HfMo2N3 (space group P-6m2) by SevenNet-l3i5 (machine-learned potential) -> volume per atom 10.7 A^3/atom
ordered GeSe0.5Te0.5 (space group R-3m, no. 166) by DFT-PBEsol -> volume per atom 23.6 A^3/atom
Al3Ag2 (space group P-3m1, no. 164) by PET-OMat-S (machine-learned potential) -> volume per atom 18.3 A^3/atom
PbGe (space group F-43m, no. 216) by MS2 -> volume per atom 31.1 A^3/atom
TiGe2O6 (space group C2, no. 5), uniaxial strain ∥ [001]: -3% by DFT-PBEsol -> volume per atom 15.0 A^3/atom
MnPt2Fe (space group Pmmm, no. 47) by DFT-PBEsol -> volume per atom 13.6 A^3/atom
TiMoN2 (space group R-3m) by DFT-PBE -> volume per atom 9.8 A^3/atom
KIr4O8 (space group I4/m), -2% biaxial strain in the (001) plane by DFT-PBE -> volume per atom 12.2 A^3/atom [lab value: unstrained KIr4O8 (I4/m): volume 12.23 Å³/atom (110 K, diffraction)]
Ti2WHf2C5 (space group R3m, no. 160), uniaxial strain ∥ [1-100]: +0.75% by MACE-MPA-0 (machine-learned potential) -> volume per atom 11.2 A^3/atom
δ-TiH2 (space group Fm-3m) by DFT-PBE -> volume per atom 7.2 A^3/atom [lab value: volume 7.25 Å³/atom (diffraction)]
Pb2LiO6I (space group Fm-3m, no. 225) by DFT-PBEsol -> volume per atom 12.4 A^3/atom
SiS2-type BeBr2 by rev-vdW-DF2 -> volume per atom 26.4 A^3/atom [lab value: volume 26.77 Å³/atom (diffraction)]
karrooite (Ti2MgO5), +1% (001) biaxial strain by GFN1-xTB (tight binding) -> volume per atom 10.1 A^3/atom [lab value: unstrained Ti2MgO5 (Cmcm): volume 11.37 Å³/atom (diffraction)]
Zn2Cd4SSe5 (space group P3m1, no. 156), -1% (0001) biaxial strain by DFT-PBEsol -> volume per atom 25.4 A^3/atom
CdS (space group P6_3/mmc, no. 194), +3% (11-20) biaxial strain by DFT-PBE -> volume per atom 21.7 A^3/atom [lab value: unstrained CdS (F-43m): volume 24.81 Å³/atom (diffraction)]
cubic SrF2, pressure: 6 GPa by PET-MAD-S 1.6 (machine-learned potential) -> volume per atom 15.1 A^3/atom [lab value: SrF2 (Fm-3m) at ambient pressure: volume 15.54 Å³/atom (diffraction)]
GaAl2PAs2 (space group P3m1), +2% biaxial strain in the (0001) plane by PET-OMat-S (machine-learned potential) -> volume per atom 23.4 A^3/atom
cubic TiS2, pressure: 6 GPa by GFN1-xTB (tight binding) -> volume per atom 16.4 A^3/atom [lab value: TiS2 (C2/m) at ambient pressure: volume 39.12 Å³/atom (diffraction)]
Mn3Ho2B6 (space group Cmmm, no. 65) by DFT-PBE -> volume per atom 10.8 A^3/atom
Cd4ZnO5 (space group R-3m) by SevenNet-0 (machine-learned potential) -> volume per atom 12.9 A^3/atom
WCoCa2S6 (space group Fm-3m, no. 225), pressure: 8 GPa by MACE-MPA-0 (machine-learned potential) -> volume per atom 18.6 A^3/atom
ZrSi2O6 (space group C222, no. 21), uniaxial strain ∥ [100]: -1% by rigid-ion Morse (force field) -> volume per atom 17.7 A^3/atom
LaGdO3 (space group P3m1, no. 156) by DFT-PBEsol -> volume per atom 14.9 A^3/atom
fct FePt, -3% (110) biaxial strain by MEAM (force field) (remark: not the ground state) -> volume per atom 13.0 A^3/atom [lab value: unstrained FePt (P4/mmm): volume 13.70 Å³/atom (diffraction)]